rock-salt InN in Fm-3m / GGA-PBEsol (remark: without LO-TO splitting) / maximum zone-center phonon frequency (no LO-TO splitting): 277 1/cm; vs measured: InN (F-43m): highest zone-centre phonon 457 cm⁻¹ (film, Raman scattering)
NbZrN$_{2}$ in P-6m2, No. 187, +4.5% uniaxial strain along [11-20] / GGA-PBE / wavenumber of the lowest-lying optical phonon at the Brillouin zone centre (negative if imaginary): 131.7 1/cm
Mn$_{2}$La$_{2}$I in P-6m2, No. 187 / PET-OMat-S (machine-learned potential) / G$_{Hill}$: 23.42 GPa / Young's modulus (Voigt–Reuss–Hill average): 58.67 GPa / c$_{11}$: 68.13 GPa / c$_{12}$: 24.78 GPa / c$_{13}$: 22.21 GPa / c$_{33}$: 81.60 GPa
B$_{2}$NP in Amm2, No. 38, at 2 GPa / optB88-vdW (remark: doubtful) / orientationally averaged effective hole mass (harmonic average): 0.498 m₀
PbGeSSe in Pmc2$_{1}$, No. 26, -1% biaxial strain in the (010) plane / PW91 / calculated smallest direct gap: 0.971 eV
Zn2Hg6SeSTe6 in R3m / GGA-PBEsol / formation energy: -0.21 eV atom⁻¹
Ge$_{2}$SSe in P4/mmm, No. 123 / PET-OMAD-S (machine-learned potential) / B$_{0}$: 65 GPa
MoCrO$_{6}$, freestanding sheet, +0.5% biaxial strain in its plane / LDA+U (remark: doubtful) / EA: 7.73 eV
HfZrO$_{4}$ (HZO) in Pc, No. 7, +1.5% biaxial strain in the (100) plane, other dimensions held / SevenNet-l3i5 (machine-learned potential) / elastic strain energy: 6.371 meV atom⁻¹ / direction-averaged in-plane stress σ$_{ip}$ (positive for tension): 5.361 GPa
K$_{3}$BrI$_{2}$ in P-3m1, No. 164 / GGA-PBEsol / calculated band-gap energy: 3.66 eV
B3 aluminum antimonide, -0.8% biaxial strain in the (001) plane / TPSS / elastic strain energy: 1.000 meV atom⁻¹ / direction-averaged in-plane stress σ$_{ip}$ (positive for tension): -0.666 GPa
Ca3PI3 in Pm-3m / PET-MAD-S 1.6 (machine-learned potential) / v$_{L}$ (polycrystal): 4.077 km s⁻¹ / shear sound speed (polycrystalline): 2.424 km s⁻¹ / Debye temperature from elastic wave velocities: 247.6 K
SiO$_{2}$ (silicon dioxide) in P6$_{2}$22, No. 180, +1.5% uniaxial strain along [1-100] / GGA-PBE / elastic strain energy: 1.216 meV atom⁻¹ / tension-positive uniaxial stress: 1.917 GPa
TiZrBa$_{2}$O$_{6}$ in Amm2, No. 38 / GGA-PBE (remark: without LO-TO splitting) / maximum zone-center phonon frequency (no LO-TO splitting): 682 1/cm
In2TeSe, sheet / HSE06@PBE / calculated smallest direct gap: 1.756 eV
alpha-magnesium metal, started as hcp / TPSS / density of electronic states g(E) within roughly 0.2 eV on either side of the Fermi level: 0.417 states/eV per atom